## ordered SnS0.5Te0.5 [No. 8]
HSE06@PBE results
remark: doubtful: the step to a band edge, which was taken from another method's bands, may not hold here
calculated energy band gap: 0.00 eV

## tetradymite-type Sb2SeTe2, nanosheet, 3 monolayers
WC results
calculated energy band gap: 0.23 eV
lab value: bulk Sb2SeTe2 (R-3m): band gap 0.34 eV (296 K, optical transmission)